When BaPbTi2O6 in Pmm2 (-1.5% biaxial strain in the (100) plane) is calculated with r²SCAN (remark: doubtful: it relaxed to a cell whose proportions differ from the given one's by over 8%), the mean atomic volume is 13 A^3/atom.

When ordered PtSi0.25Ge0.75 in Pm, no. 6 is calculated with rSCAN, the mean atomic volume is 16 A^3/atom.

When magnesium zinc tin oxide (MgZnSnO4) in Imma, no. 74 (biaxial ε_∥ = +0.8%, (001) plane) is calculated with SevenNet-l3i5 (machine-learned potential), the mean atomic volume is 12 A^3/atom.

We ran PBE on Li3SrAlTe4 in P-43m (-1% biaxial strain in the (001) plane) and found that its mass per unit volume is 3.784 g/cc, its average distance from each atom to its closest neighbor is 2.780 Å, its shortest center-to-vertex distance in the Al coordination polyhedron is 2.645 Å, its maximum first-shell Al–neighbour separation r_max is 2.645 Å and its ε_⊥ (normal to the (001) plane) is 0.976 %.

When the W-Ta-Ir-Pt compound WTaIrPt in Pmm2, no. 25 is calculated with PW91, the DOS within ~0.2 eV of E_F is 0.682 states/eV per atom and the mean magnitude of the group velocity on the Fermi surface is 4.150 10⁵ m/s.

When lanthanum lutetium oxide (LaLuO3) in P3m1, no. 156 (biaxial ε_∥ = +1.2%, (0001) plane) is calculated with HSE06@PBE, the calculated band gap is 6.0 eV. As measured, unstrained LaLuO3 (perovskite, Pnma) has an optical gap of 5.6 eV.

When ordered AuGaSe0.5Te1.5 in Fmm2, no. 42 is calculated with PET-OMat-S (machine-learned potential) (remark: without LO-TO splitting), the highest Γ-point phonon frequency is 269 cm-1.

When berlinite-type GaO4P (biaxial ε_∥ = +0.75%, (0001) plane) is calculated with HSE06@PBE, the calculated band gap is 6.3 eV. In the lab, unstrained GaO4P (P3121) shows a band gap of 7.1 eV.

When a 2D form of Ga2In4SSe5 (-1.5% equibiaxial in-plane strain) is calculated with PBEsol, the effective mass of electrons is 0.19 mₑ.

When C2N2Ti3V in R3m, no. 160 is calculated with PET-OMAD-S (machine-learned potential), the minimum optical phonon frequency ω_min at the Γ point (imaginary modes negative) is 153.1 cm-1.

When ordered Ge0.125Si0.875 in Cm, no. 8 (biaxial ε_∥ = +3.6%, (001) plane) is calculated with PBEsol, the mean atomic volume is 21 A^3/atom.

We ran revPBE on iron oxide (FeO) in I-4m2, no. 119 (pressurized to 3 GPa) and found that its DOS within ~0.4 eV of E_F is 1.104 states/eV per atom and its largest atomic spin magnetic moment is 2.817 Bohr magnetons. Experimentally, FeO (Fm-3m) has an ordered moment of 4.03 μB (for Fe, for the composition Fe₀.₉₉O, at 8 K, by neutron diffraction, on a powder).

We ran PBEsol on Al3Ag in Pm-3m (on the lattice of Pt3Ag) and found that its bulk modulus B is 126 GPa.

When Cr2I2OTe in Pmm2, no. 25 is calculated with PBEsol, the magnetic moment is 1.0 μ_B/atom.

When ScTaIn2 in Cmmm is calculated with PBEsol, the DOS within ~0.4 eV of E_F is 0.658 states/eV per atom.

We ran PBEsol on rhodochrosite (CMnO3) in R-3c, no. 167 (under uniaxial strain of -0.5% in the [11-20] direction) and found that its mean atomic volume is 10 A^3/atom. Experimentally, unstrained CMnO3 (R-3c) has a volume of 10.29 Å³/atom (295 K, diffraction).

When B2CLuNi2 in I4/mmm, no. 139 (biaxial ε_∥ = -1.5%, (001) plane) is calculated with PBEsol, the ε_⊥ (normal to the (001) plane) is 1.188 %.

We ran PET-OMAD-S (machine-learned potential) on tungsten molybdenum selenide (W2MoSe9) in Cmmm, no. 65 and found that its mean atomic volume is 31 A^3/atom.

When ordered YSc0.5In0.5N2 in Cm, no. 8 is calculated with PBEsol, the calculated direct gap E_g,dir is 1.307 eV.

When calcium zinc oxide (CaZn3O4) in I-42m, no. 121 is calculated with PBEsol, the Debye characteristic temperature from elastic data is 352.0 K.

We ran LDA on molybdenum zirconium sulfide (MoZrS4) in Cmmm, no. 65 and found that its DOS within ~0.2 eV of E_F is 0.765 states/eV per atom.

When InNi2O6Sb in R3, no. 146 (biaxial ε_∥ = +2%, (0001) plane) is calculated with SevenNet-l3i5 (machine-learned potential), the mean atomic volume is 12 A^3/atom.

When AgLaOS in P3m1, no. 156 is calculated with r²SCAN, the mean atomic volume is 22 A^3/atom. In experiments on AgLaOS (P4/nmm), the volume is 18.53 Å³/atom (diffraction).

We ran LDA on beryllium hafnium aluminum antimonide (Be2Hf2AlSb) in P-6m2, no. 187 (biaxial ε_∥ = -1.6%, (0001) plane) and found that its mean atomic volume is 15 A^3/atom.